When Ca3PbN (Pm-3m) is measured, the band gap is 0 eV (metallic, no gap). Calculations on antiperovskite Ca3PbN with DFT (r2SCAN) yield a calculated E_g of 0.00 eV. Calculations on Zr2PbC MAX phase with DFT (r2SCAN) yield a magnetic moment of 0.00 Bohr magnetons per atom. Calculations on MgCdSn2P4 (space group I-4, no. 82) with r²SCAN+rVV10 yield an average volume per atom of 25.0 Å3/atom. Calculations on an interstitial Cd atom (Cd_i) in Sr2Ga2O5 (space group Pbca, no. 61) with r²SCAN, against HSE06's band edges yield a donor transition level below the conduction band minimum of 1.21 eV and a distance of the deepest charge transition level from the closer band edge of 1.21 eV.